DFT results

Q: What does GGA-PBEsol give for Ni2GeO4F2 (Pnma)?
A: The calculated bandgap is 0.0 eV.

Task: estimate the GGA-PBEsol result for Cs2Tl2I3Cl3 (R3m, No. 160) (+1% biaxial strain in the (0001) plane, other dimensions held).
Answer: calculated minimum direct band gap 0.979 eV

Q: What does PET-OMat-S (machine-learned potential) give for HfCo6Ge6 (P6/mmm, No. 191) (+2% uniaxial strain along [11-20], other dimensions held)?
A: The strain energy is 4.430 meV atom⁻¹ and the uniaxial tensile stress (negative in compression) is 5.237 GPa.

Q: What does r²SCAN give for AgCu (P3m1, No. 156) (-1.5% biaxial strain in the (11-20) plane) (remark: doubtful)?
A: The strain energy is 3.311 meV atom⁻¹.

Q: What does GGA-PBEsol give for Co3GaSnS2 (R-3m, No. 166)?
A: The cell volume per atom is 14 Å³/atom.

Q: What does LDA give for fluorite-type cobalt disilicide (+2% uniaxial strain along [111])?
A: The cell volume per atom is 12 Å³/atom.
Experiment gives unstrained CoSi2 (Fm-3m) a volume of 12.87 Å³/atom (diffraction).

Task: estimate the LDA result for ZrNiSi2 (Pmn21, No. 31) (-0.5% biaxial strain in the (001) plane).
Answer: mean density of states in a window of roughly ±0.2 eV centred on E_F 0.289 states/eV per atom

Task: estimate the MACE-MPA-0 (machine-learned potential) result for MoGeSi (P4mm, No. 99).
Answer: E_f -0.3 eV per atom

Q: What does MACE-MPA-0 (machine-learned potential) give for KNa2AgO2 (I4mm, No. 107)?
A: The elastic tensor component C44 is 1.06 GPa and the ν (Hill average) is 0.401.

Task: estimate the GGA-PBEsol result for alpha-tungsten monoboride (I41/amd, No. 141) (-2% uniaxial strain along [110]).
Answer: strain energy 8.019 meV atom⁻¹ and uniaxial tensile stress (negative in compression) -12.43 GPa

Q: What does GGA-PBEsol give for MnFe3 (Cmmm, No. 65) (remark: doubtful)?
A: The E_f is 0.0 eV per atom.

Q: What does GW (G0W0 from PBEsol) give for Sc2InAlN4 (I-4m2, No. 119) (+1.6% biaxial strain in the (100) plane)?
A: The calculated minimum direct band gap is 2.843 eV.